Fe2NiCu in Cm; EAM (force field); polycrystalline shear modulus in the Voigt-Reuss-Hill approximation: 42.88 GPa; E_VRH: 116.3 GPa; Hill-averaged Poisson ratio: 0.356; longitudinal wave velocity of the polycrystalline aggregate: 4.813 km s⁻¹; speed of sound (shear waves, polycrystal): 2.274 km s⁻¹; Debye temperature derived from elastic moduli: 335.5 K
WAl3N4 in P2/m; PET-OMat-S (machine-learned potential); polycrystalline shear modulus in the Voigt-Reuss-Hill approximation: 127.4 GPa; E_VRH: 327.5 GPa
ordered Mg0.75Zn0.25O in #123; r2SCAN+rVV10; polycrystalline shear modulus in the Voigt-Reuss-Hill approximation: 120.5 GPa; E_VRH: 294.4 GPa; ΔE (vs. R-3m phase): -1.46 meV/atom
SnCd3S4 in #65; SevenNet-l3i5 (machine-learned potential); polycrystalline shear modulus in the Voigt-Reuss-Hill approximation: 22.05 GPa; E_VRH: 59.54 GPa; Hill-averaged Poisson ratio: 0.350; longitudinal wave velocity of the polycrystalline aggregate: 4.143 km s⁻¹; speed of sound (shear waves, polycrystal): 1.991 km s⁻¹; Debye temperature derived from elastic moduli: 238.6 K
AlCo in Pm-3m, on the lattice of SiCo; MACE-MPA-0 (machine-learned potential); polycrystalline shear modulus in the Voigt-Reuss-Hill approximation: 158.7 GPa; E_VRH: 403.7 GPa; elastic constant C11: 447.8 GPa; elastic constant C12: 218.8 GPa; elastic constant C44: 197.5 GPa; Hill-averaged Poisson ratio: 0.272; vs measured: unstrained AlCo (Pm-3m): Young's modulus 300 GPa
Al6Sb5Bi in #115; PET-OMAD-S (machine-learned potential); polycrystalline shear modulus in the Voigt-Reuss-Hill approximation: 28.28 GPa; E_VRH: 71.18 GPa; elastic constant C11: 92.09 GPa; elastic constant C12: 19.08 GPa; elastic constant C13: 36.35 GPa; elastic constant C33: 74.53 GPa
Ta2WAl9 in Fmmm; MACE-MPA-0 (machine-learned potential); polycrystalline shear modulus in the Voigt-Reuss-Hill approximation: 104.1 GPa; E_VRH: 257.1 GPa; Hill-averaged Poisson ratio: 0.235; longitudinal wave velocity of the polycrystalline aggregate: 6.416 km s⁻¹; speed of sound (shear waves, polycrystal): 3.778 km s⁻¹; Debye temperature derived from elastic moduli: 505.9 K
monoclinic InSe in C2/m; optB88-vdW; polycrystalline shear modulus in the Voigt-Reuss-Hill approximation: 15.55 GPa; E_VRH: 39.02 GPa; ΔE (vs. P63/mmc phase): 10.10 meV/atom; Hill-averaged Poisson ratio: 0.255
In2GaAlS6 in #146; MACE-MPA-0 (machine-learned potential); polycrystalline shear modulus in the Voigt-Reuss-Hill approximation: 16.92 GPa; E_VRH: 47.05 GPa; elastic constant C11: 118.7 GPa; elastic constant C12: 71.29 GPa; elastic constant C13: 39.34 GPa; elastic constant C33: 111.5 GPa
rocksalt MgO; PET-OMat-S (machine-learned potential); polycrystalline shear modulus in the Voigt-Reuss-Hill approximation: 116.5 GPa; E_VRH: 278.6 GPa; elastic constant C11: 271.4 GPa; elastic constant C12: 93.15 GPa; elastic constant C44: 139.4 GPa; Hill-averaged Poisson ratio: 0.196; vs measured: shear modulus 131 GPa, Young's modulus 310 GPa (NaCl type, polycrystal), C11 286 GPa (single crystal, 293 K, ultrasonic), C12 95.36 GPa, C44 155.7 GPa (rock salt, single crystal, 293 K), Poisson's ratio 0.18 (298 K)
RuTe2 in Pa-3; DFT-r2SCAN; polycrystalline shear modulus in the Voigt-Reuss-Hill approximation: 85.33 GPa; E_VRH: 206.9 GPa; elastic constant C11: 264.5 GPa; elastic constant C12: 47.50 GPa; elastic constant C44: 72.62 GPa
Al4P2AsSb in #8; PET-OMat-S (machine-learned potential); polycrystalline shear modulus in the Voigt-Reuss-Hill approximation: 38.89 GPa; E_VRH: 97.93 GPa; Hill-averaged Poisson ratio: 0.259; Vickers hardness H_V from an empirical formula: 5.873 GPa; longitudinal wave velocity of the polycrystalline aggregate: 6.089 km s⁻¹; speed of sound (shear waves, polycrystal): 3.473 km s⁻¹
cubic SrTiO3; DFT-PBE; polycrystalline shear modulus in the Voigt-Reuss-Hill approximation: 108.7 GPa; E_VRH: 268.7 GPa; elastic constant C11: 312.8 GPa; elastic constant C12: 97.77 GPa; elastic constant C44: 109.5 GPa; vs measured: shear modulus 116.8 GPa, Young's modulus 267 GPa, C11 316 GPa (cubic perovskite), C12 102 GPa (cubic, single crystal, 298 K), C44 123.6 GPa (single crystal, 293 K, ultrasonic)
BaSrZr2O6 in #225; SevenNet-0 (machine-learned potential); polycrystalline shear modulus in the Voigt-Reuss-Hill approximation: 87.35 GPa; E_VRH: 220.6 GPa; elastic constant C11: 298.2 GPa; elastic constant C12: 83.28 GPa; elastic constant C44: 76.03 GPa; Hill-averaged Poisson ratio: 0.263
rutile TiO2 in P42/mnm; DFT-PBEsol; polycrystalline shear modulus in the Voigt-Reuss-Hill approximation: 110.2 GPa; E_VRH: 284.5 GPa; elastic constant C11: 275.2 GPa; elastic constant C12: 197.8 GPa; elastic constant C13: 160.9 GPa; vs measured: shear modulus 115 GPa (rutile), Young's modulus 283 GPa (rutile, ceramic), C11 273 GPa (rutile, single crystal, 293 K), C12 177.96 GPa (rutile, single crystal, 298 K), C13 146 GPa (rutile, 298 K)
FeCo2Ni in #156; MACE-MPA-0 (machine-learned potential); polycrystalline shear modulus in the Voigt-Reuss-Hill approximation: 66.67 GPa; E_VRH: 177.5 GPa; elastic constant C11: 273.8 GPa; elastic constant C12: 144.5 GPa; elastic constant C13: 97.61 GPa; elastic constant C33: 349.4 GPa